Simulation summary

Compound; Symmetry; System; Theory; V/N [Å³ per atom]; measured
tetragonal NbZr₃O₈; P4̄m2; -; PBEsol; 10.9; -
trigonal Ga₃AlN₃Sb; P3m1; -; MACE-MPA-0 (machine-learned potential); 15.4; -
BiSb3Te6; R3m; -1% biaxial strain in the (0001) plane; LDA; 31.1; -
tetragonal ordered Zr₀.₅Ti₀.₅N; P4/mmm; +0.5% [001] uniaxial strain; PBE; 11.0; -
tetragonal ordered Ga₀.₅Al₀.₅Sb; P4̄m2; -; PET-MAD-S 1.6 (machine-learned potential); 29.3; -
tetragonal CdF₂; P4₂/mnm; -; PBE; 16.1; CdF2 (Fm-3m): volume 13.03 Å³/atom (diffraction)
B2 YZn; Pm3̄m; -; PBEsol; 21.8; volume 22.90 Å³/atom (diffraction)
monoclinic ordered Hf₀.₅Ti₀.₅B; P2₁/m; biaxially strained by -1% in the (001) plane; PET-OMat-S (machine-learned potential); 11.7; -
tetragonal ordered SrHf₀.₅Zr₀.₅O₃; P4/mmm; under an applied pressure of 6 GPa; PBEsol; 13.5; -
cubic Ba₂ZrSnO₆; Fm3̄m; -; PBEsol+U; 14.3; -
monoclinic ordered InP₀.₇₅As₀.₂₅; Cm; biaxially strained by +1% in the (010) plane; PET-OMAD-S (machine-learned potential); 26.4; -
monoclinic ordered In₀.₅Ga₀.₅AlO₃; Cm; biaxially strained by -2% in the (010) plane; PBEsol; 10.6; -
CuPt-ordered In₀.₅Al₀.₅P; R3m; under an applied pressure of 0.5 GPa; PBEsol; 22.7; -
hexagonal WVS₂Se₂; P6̄m2; -2% [11̄00] uniaxial strain; PBE+D3(BJ); 17.9; -
tetragonal LiInO₂; I4₁/amd; biaxially strained by +2.4% in the (001) plane; PBE; 11.5; -
orthorhombic ordered PbHf₀.₈Zr₀.₂O₃; Cmm2; biaxially strained by +1% in the (001) plane; PBE; 14.9; -